[DFT-PBE] GaAl2As2P (Cm) (remark: doubtful): electron band mass = 0.35 m0
[DFT-PBEsol] tetragonal ReSTe (#119), neutral S-on-Te antisite defect (S_Te), 24-atom cell: average outward relaxation of the first-neighbor shell around the defect = -0.068 Å, max. displacement of host atoms = 0.091 Å
[DFT (LDA)] Mn3Ga (P63/mmc): lattice constant a = 4.987 Å, lattice parameter c = 4.050 Å, density = 8.928 g/cm³, average nearest-neighbour interatomic distance = 2.436 Å, separation of the closest pair of atoms = 2.416 Å; vs measured: Mn3Ga (tetragonal, I4/mmm): density 7184 kg/m³ (300 K, from X-ray cell)
[DFT-r2SCAN] hexagonal Co6Ge6Nb(10-11) surface (#191), 11.2 Å film: electronic DOS in a window of about ±0.2 eV centered on the Fermi energy = 0.635 states/eV per atom
[DFT-PBEsol] C54 titanium disilicide (#70): lattice constant a = 4.762 Å, unit-cell parameter b = 8.182 Å, lattice parameter c = 8.498 Å; vs measured: a = 4.8, b = 8.27, c = 8.55 Å (quoted from Rosenkranz and Frommeyer, on the paper's own axes)
[PBE+D3(BJ)] SiO2 (C2221), (110) surface, 12.9 Å film: ionisation energy = 6.77 eV; vs measured: SiO2 (amorphous): ionisation energy 9.4 eV
[DFT-HSE06] rhombohedral strontium titanate (SrTiO3) (#160), Ti-site Fe (Fe_Ti), 1 in 7: calculated E_LUMO − E_HOMO = 0.000 eV, total spin magnetic moment of the cell = 4 μB, largest atomic spin magnetic moment = 3.523 μB
[DFT-PBE] monoclinic AlGaInN3(010) surface (#8), 8.1 Å film (remark: doubtful: it includes the strain energy of another functional's geometry): surface energy σ = 1.67 J/m^2
[rSCAN] Si4Ge2CSn (P3m1): electronic DOS in a window of about ±0.4 eV centered on the Fermi energy = 0.168 states/eV per atom
[PET-OMat-S (machine-learned potential)] trigonal magnesium germanium nitride (MgGeN2) (#156), (11-20) face, 9.7 Å film: surface energy σ = 1.06 J/m^2
[HSE06@PBE] rhombohedral bismuth selenide, two-dimensional crystal, 1 layer: calculated bandgap = 1.43 eV; vs measured: Bi2Se3 (tetradymite-type, 6 quintuple layers, R-3m): optical gap 0.5 eV (few layers, film, 6 layers, optical absorption)
[PET-OMat-S (machine-learned potential)] trigonal cadmium telluride (CdTe) (#156), Cd-site Al (Al_Cd), 1 in 18: ΔE_sub = 0.34 eV
[DFT-r2SCAN] orthorhombic N2ScY (#59): calculated bandgap = 0.39 eV
[PET-OMAD-S (machine-learned potential)] orthorhombic AsNb6P5 (#44): formation enthalpy = -1.04 eV atom⁻¹
[DFT-HSE06] rock-salt lead selenide(001) surface (#225), 15.6 Å film: calculated bandgap = 1.22 eV; vs measured: bulk PbSe (NaCl type, Fm-3m): band gap 0.26 eV (at L)
[DFT-PBE] rhombohedral COTi2 (#166), neutral interstitial C (C_i), 28-atom cell: electronic DOS in a window of about ±0.4 eV centered on the Fermi energy = 0.383 states/eV per atom
[DFT-PBE] Sn3Si (P-4m2): compression modulus = 44 GPa
[HSE06@PBE] herzenbergite (tin monosulfide), (010) face, 4.0 Å film: calculated bandgap = 1.86 eV; vs measured: bulk SnS (orthorhombic (GeS-type, Pnma)): band gap 1.09 eV (single crystal, 300 K, optical absorption)
[DFT-r2SCAN] tetragonal CaClPSr(110) surface (#123), 6.1 Å film: average nearest-neighbour interatomic distance = 2.879 Å, geometric slab thickness excluding atomic radii = 3.334 Å, separation of the closest pair of atoms = 2.879 Å
[PBE+D3(BJ)] rhombohedral I6PbSn (#146), two-dimensional crystal, 1 layer: energy of cleavage = 0.22 J/m^2
[HSE06@PBE] Sn2Pt2S7Se (Cm), sheet, 1 layer (remark: doubtful): ionisation energy = 6.88 eV
[DFT-r2SCAN] MnSeO4 (Cmcm): largest atomic spin magnetic moment = 4.556 μB; vs measured: ordered moment 4.76 μB (α, NiSO4 type, for Mn, 5 K, neutron diffraction)
[DFT-PBE] tetragonal Al2Ru(100) surface (#139), 6.3 Å film: average nearest-neighbour interatomic distance = 2.551 Å, geometric slab thickness excluding atomic radii = 4.687 Å, separation of the closest pair of atoms = 2.501 Å
[MACE-MPA-0+D3(BJ) (machine-learned potential)] monoclinic Hf4S10Zr (#12) (remark: without LO-TO splitting): highest-frequency Γ mode without LO–TO splitting = 331 cm^-1
[DFT-PBE] tetragonal CeOPRu(100) surface (#129), 8.0 Å film: average nearest-neighbour interatomic distance = 2.275 Å, geometric slab thickness excluding atomic radii = 6.035 Å, separation of the closest pair of atoms = 2.220 Å
[DFT-PBE] MnFeGe4 (I422), (100) surface, 11.9 Å film: electron work function = 4.47 eV
[DFT-PBE] orthorhombic MoW(010) surface (#65), 4.5 Å film (remark: doubtful): electronic DOS in a window of about ±0.2 eV centered on the Fermi energy = 1.202 states/eV per atom
[PBE+D3(BJ)] monoclinic Cl4MgZn (#12) (remark: without LO-TO splitting): highest-frequency Γ mode without LO–TO splitting = 326 cm^-1
[SevenNet-0+D3(BJ) (machine-learned potential)] trigonal Al6As2PSb3 (#157): modulus of rigidity (Hill average) = 22.47 GPa, Hill-averaged Young's modulus = 60.39 GPa, highest zone-center phonon frequency of the computed cell = 399.6 cm^-1, ΔH_mix relative to Al2AsSb (P3m1) and Al2PSb (P3m1) = -0.450 meV/atom
[AM05] tetragonal BiNb(110) surface (#109), 8.2 Å film (remark: doubtful: it includes the strain energy of another functional's geometry): surface energy σ = 0.89 J/m^2
[DFT-PBEsol] hexagonal HSnV(11-20) surface (#187), 8.1 Å film: calculated bandgap = 0.00 eV
[revTPSS] orthorhombic Al3As5In3P (#25), neutral As-on-In antisite defect (As_In) (site 2 of 3), 24-atom cell, from the pure elements (remark: doubtful: it includes the strain energy of another functional's geometry): E_form = 1.69 eV